Simulation summary

AlBi2FeO6 (space group R3) by r2SCAN (remark: doubtful: it includes the strain energy of another functional's geometry) => formation energy per atom -1.91 eV per atom
FeNi (space group P4/mmm), in the unit cell of FePt by LAK => magnetization M 1.94 μB per atom [expt.: unstrained Fe0.5Ni0.5 (alloy, Fm-3m): saturation moment per atom = 1.65 μB (magnetisation)]
V6SnSb (space group Pm-3) by PBE => formation energy per atom -0.15 eV per atom
Au2BiAsO8 (space group C2), uniaxially strained by +3% along [100] by PBE => cell volume per atom 17.2 Å3/atom
MoCrB8 (space group C2/m), at 9 GPa by PBE => cell volume per atom 7.8 Å3/atom
FeSi-type CoSi, (001) biaxial strain, ε∥ = +1%, ε⊥ = 0 by PET-OMAD-S (machine-learned potential) (remark: without LO-TO splitting) => highest-frequency Γ mode without LO–TO splitting 422 cm-1 [expt.: unstrained CoSi (P213): highest zone-centre phonon = 420 cm⁻¹ (single crystal, infrared reflectivity)]
SnZr3S2Se6 (space group Pm) by r2SCAN+rVV10 => calculated band-gap energy 0.00 eV
Sn2SiGeO8 (space group Pmmm) by MACE-MPA-0 (machine-learned potential) => compression modulus 193 GPa
Zr2SnSiO8 (space group I-4m2), (001) biaxial strain, ε = -1% by HSE06@PBE => calculated minimum direct band gap 5.225 eV
MgO2 (space group Pa-3), +0.5% biaxial strain in the (110) plane by PBE => calculated band-gap energy 3.63 eV [expt.: MgO2 (Pa-3): optical gap = 4.41 eV (nanostructure, UV-Vis absorption)]
In4GaP5 (space group R3m) by PET-MAD-S 1.6 (machine-learned potential) => cell volume per atom 24.6 Å3/atom
Ga2SeS (space group P63mc), +2% [1-100] uniaxial strain, lateral dimensions fixed by PBE+D3(BJ) (remark: doubtful) => average high-frequency dielectric constant 7.167, zero-frequency electronic refractive index (directional average) 2.677 [expt.: unstrained Ga2SeS (alloy, P63/mmc): electronic permittivity = 6.21 (single-oscillator fit of optical refractive index)]